We ran DFT-HSE06 on TiMnAlGa in I4/mmm (remark: doubtful) and found that its cell volume per atom is 15.7 A^3/atom.
When SrMg5Sb4 in P-3m1 is calculated with DFT-PBEsol, the cell volume per atom is 27.8 A^3/atom.
When Hf4AlPb in I422 is calculated with TM, the cell volume per atom is 21.1 A^3/atom.
When TaZr2TiN4 in Cmmm is calculated with optB88-vdW, the cell volume per atom is 11.2 A^3/atom.
When Ba2IrNiO6 in Fm-3m (biaxial ε∥ = +2%, (001) plane) is calculated with r2SCAN+rVV10, the cell volume per atom is 13.1 A^3/atom.
When Ba2SnF6 in Immm is calculated with WC, the cell volume per atom is 18.4 A^3/atom.
When Ti2Sn in P6_3/mmc is calculated with DFT-PBEsol, the cell volume per atom is 17.7 A^3/atom. Experimentally, it has a volume of 17.81 Å³/atom (diffraction).
We ran DFT-PBEsol on RbNaZn2P2 in P4mm and found that its cell volume per atom is 22.1 A^3/atom.
When KLiCu2Br4 in I222 (+1% axial strain in the [010] direction) is calculated with DFT-r2SCAN, the cell volume per atom is 28.0 A^3/atom.
When Pb3Sn2SeTe4 in I4mm (+1.2% uniaxial strain along [100]) is calculated with DFT (LDA), the cell volume per atom is 30.6 A^3/atom.
When ZrPdAg2 in I4/mmm is calculated with DFT (LDA), the cell volume per atom is 16.6 A^3/atom.
When CoPt3Ni4 in P4/mmm is calculated with DFT-PBEsol, the cell volume per atom is 12.3 A^3/atom.